[DFT (r2SCAN)] rutile MgF2 (space group P42/mnm, tetragonal): volume = 10.7 A^3/atom; vs experiment: volume 10.87 Å³/atom (diffraction)
[DFT (PBE)] HfZrTi2O8 (space group Imm2, orthorhombic): volume = 11.8 A^3/atom
[SevenNet-0 (machine-learned potential)] monoclinic GaAlO3: volume = 10.2 A^3/atom
[AM05] ordered Mg0.5Cd0.5O (space group P4/mmm, tetragonal): volume = 11.7 A^3/atom
[MACE-MPA-0+D3(BJ) (machine-learned potential)] MgInAlO4 (space group R3m): volume = 11.3 A^3/atom
[PET-OMAD-S (machine-learned potential)] ordered Zn0.5Cd0.5P2 (space group F222, orthorhombic): volume = 19.8 A^3/atom
[DFT (LDA)] antiperovskite Sc3InC (space group Pm-3m, cubic): volume = 17.7 A^3/atom
[DFT (r2SCAN)] SiGeC2 (space group P-4m2): volume = 11.2 A^3/atom
[SevenNet-0 (machine-learned potential)] InAlO3 (space group P63/mmc, hexagonal): volume = 11.3 A^3/atom
[DFT (PBE)] ordered Mg0.75Zn0.25Te (space group P-43m, cubic): volume = 33.2 A^3/atom
[DFT (PBE)] Li2CO3 (space group C2/m): volume = 9.1 A^3/atom; vs experiment: Li2CO3 (C2/c): volume 9.74 Å³/atom (diffraction)
[PET-OMat-S (machine-learned potential)] Ge: volume = 24.0 A^3/atom; vs experiment: volume 22.64 Å³/atom (298 K, diffraction)